{"formula": "ScMoSnN", "sg": "P-3m1", "xc": "PBEsol", "elastic constant C33 [GPa]": 256.7, "elastic constant C44 [GPa]": 81.87, "ν (Hill average)": 0.311, "aggregate compressional wave velocity VP [km s⁻¹]": 5.681, "transverse elastic wave velocity in the polycrystal [km s⁻¹]": 2.975, "Debye characteristic temperature from elastic data [K]": 397.6}
{"formula": "Ba3NP", "sg": "P6_3/mmc, #194", "xc": "optPBE-vdW", "formation enthalpy [eV atom⁻¹]": -0.87}
{"formula": "W-Ta-Rh compound W3TaRh2", "sg": "Fmm2, #42", "xc": "LDA", "remark": "doubtful: it includes the strain energy of another functional's geometry", "formation enthalpy [eV atom⁻¹]": 0.06}
{"formula": "HfVSn", "sg": "I4/mmm", "xc": "PBEsol", "incompressibility [GPa]": 138}
{"formula": "ZnSe", "sg": "P42/mnm", "xc": "Stillinger-Weber (force field)", "Γ-point frequency of the computational cell's topmost phonon branch [1/cm]": 383.8}
{"formula": "SrPb2Se3 (strontium lead selenide)", "sg": "P-3m1, #164", "xc": "r²SCAN", "formation enthalpy [eV atom⁻¹]": -1.23}
{"formula": "TiIr", "sg": "Pm-3m", "xc": "AM05", "V/N [Å³/atom]": 14.6, "expt.": "TiIr (P4/mmm): volume = 15.21 Å³/atom (diffraction)"}
{"formula": "ScAgTe2", "sg": "P3m1", "xc": "r²SCAN", "V/N [Å³/atom]": 29.3}